In2Al5As4P3 in R3m, No. 160, +1% biaxial strain in the (0001) plane by DFT (PBEsol) (remark: doubtful) → relative permittivity ε_r (electronic contribution, averaged over directions) 9.938, zero-frequency electronic refractive index (directional average) 3.152
KSnAlF6 in P1 by r2SCAN meta-GGA → incompressibility 26 GPa
V8Rh in I4/mmm, No. 139, +2.4% uniaxial strain along [001], other dimensions held by PET-OMat-S (machine-learned potential) → lowest Γ-point phonon frequency excluding acoustic modes (imaginary reported as negative) 137.0 1/cm
InZrPd2 in P4/mmm by HSE06 hybrid DFT → calculated energy band gap 0.00 eV [lab value: InZrPd2 (Heusler, Fm-3m): band gap 0 eV (a metal, no gap)]
MgPb3S4 in C2/m by r2SCAN meta-GGA → atomic volume 24.5 Å3/atom
Pt, +2.25% biaxial strain in the (111) plane, other dimensions held by MGGAC → electronic DOS in a window of about ±0.2 eV centered on the Fermi energy 1.762 states/eV per atom, average electron speed at the Fermi level 4.021 10⁵ m/s, direction-averaged Drude plasma frequency 8.265 eV, in-plane Drude plasma frequency 8.056 eV, free-carrier plasma energy in the c direction 8.667 eV, direction-averaged ρλ 4.112 10⁻¹⁶ Ω m² [lab value: unstrained Pt (Fm-3m): plasma energy 5.15 eV (Drude fit by eye to infrared optical constants), plasma energy 5.1 eV]
Zr4Au3In in P4/mmm, No. 123 by optB88-vdW → atomic volume 20.2 Å3/atom
ScRhNi2 in P4/mmm, No. 123, on the lattice of ScRhPt2 by DFT (PBEsol) (remark: without LO-TO splitting) → highest optical phonon frequency at Γ 199 1/cm